First-principles data

Calculations on V2SiMoC4 in P3m1, #156 with PBEsol+DMFT yield a computed band gap of 0.00 eV.
Calculations on La4O4BrClI2 in I4mm with hybrid DFT (HSE06) yield a computed band gap of 4.85 eV.
Calculations on Zr3Co4Ge4 in Immm, #71 (-1.6% isotropic strain within the (001) plane) with DFT (PBEsol) yield a computed band gap of 0.00 eV.
With hybrid DFT (HSE06), we obtain for Au4PdIn in C2/m, #12 a computed band gap of 0.00 eV.
Calculations on CaAuSb in P63mc, #186 (uniaxially strained by -1.2% along [1-100]) with hybrid DFT (HSE06) yield a computed band gap of 0.00 eV.
Calculations on ZrPdGeSi in Pmn21, #31 (using the ZrNiGeSi cell parameters) with HSE12s yield a computed band gap of 0.00 eV.
With M06-SX, we obtain for ordered Si0.625Ge0.375 in P-43m, #215 a computed band gap of 0.93 eV.
With DFT-LDA, we obtain for MgV2Cl6 in C2/m, #12 (remark: not the ground state) a computed band gap of 0.84 eV.
With hybrid DFT (HSE06), we obtain for Ga2S2Te in Cc, #9 (ε = +3% along [100], all other strain components zero) a computed band gap of 2.65 eV.
When NaBiW2O8 (alloy, I41/a) is measured, the band gap is 3.47 eV (optical absorption). Calculations on scheelite-type NaBiW2O8 in I-4, #82 with DFT-LDA yield a computed band gap of 2.99 eV.
Calculations on anti-CdI2-type Ti2O (uniaxially strained by -1% along [1-100]) with hybrid DFT (HSE06) yield a computed band gap of 0.00 eV.
With DFT (r2SCAN), we obtain for tetragonal SiS2 (+1.6% isotropic strain within the (110) plane) a computed band gap of 3.60 eV.
Calculations on TiZrAg in I4mm, #107 with hybrid DFT (HSE06) yield a computed band gap of 0.00 eV.
With DFT-LDA, we obtain for YInN2 in I41/amd, #141 a computed band gap of 1.19 eV.
With SCAN, we obtain for In4PTe3 in Pm-3m, #221 a computed band gap of 0.00 eV.
Calculations on Ag2HgGeSe4 in I-4, #82 with MS1 yield a computed band gap of 0.00 eV.